Calculated properties

EuYRu4Al6 in P6/mmm was studied in PET-OMat-S (machine-learned potential), where its volume equals 17.6 A^3/atom.

Within GFN1-xTB (tight binding), β-Si3N4 (applied [11-20]–[1-100] shear of +2.25%) is found to have a directionally averaged hole effective mass (harmonic mean) of 1.703 m₀, an energy relative to the unstrained structure of 1.436 meV atom⁻¹ and a stress in shear of 1.803 GPa.

Experiment gives MnNiO3 (rhombohedral, R-3) a band gap of 2.2 eV (nanostructure, UV-visible absorption). Within PBEsol, ilmenite-type MnNiO3 in No. 148 is found to have a computed energy gap of 0.77 eV.

Within MACE-MPA-0 (machine-learned potential), Li3Ga3NbO8 in No. 166 is found to have a volume of 10.4 A^3/atom.

ordered Rb0.5Na0.5H in No. 123 was studied in PBE, where its formation energy from the elements equals -0.08 eV per atom.

Within r2SCAN, Re2CoB2 in No. 127 is found to have a volume of 9.9 A^3/atom.

Hf3ZrO8 in Pmm2 (+1.6% biaxial strain in the (100) plane) was studied in HSE06@PBE, where its computed min. direct gap equals 6.389 eV.

YRe2SiC in Cmcm (-1% biaxial strain in the (001) plane) was studied in PBE, where its longest Re bond length in the first coordination shell equals 1.934 Å and its out-of-plane strain ε⊥ for the (001) orientation equals 0.944 %.

NaMoO2 in No. 166 (+0.75% biaxial strain parallel to (11-20)) was studied in LDA, where its computed energy gap equals 0.00 eV.

Within PBEsol, ordered AlP0.25As0.75 in No. 215 (+2% axial strain along [001] at fixed cross-section) (remark: doubtful) is found to have a one-third of the trace of the high-frequency dielectric tensor of 9.338 and a zero-frequency electronic refractive index (directional average) of 3.056.

Within PBE, WMo2Si6 in No. 21 (+3% biaxial strain parallel to (010)) is found to have a computed energy gap of 0.00 eV.

Within LAK, LaRu3Si2 in No. 191 (-2.4% biaxial (0001) strain at constant perpendicular cell length) is found to have a density of states N(E) averaged over approximately EF ± 0.2 eV of 0.780 states/eV per atom.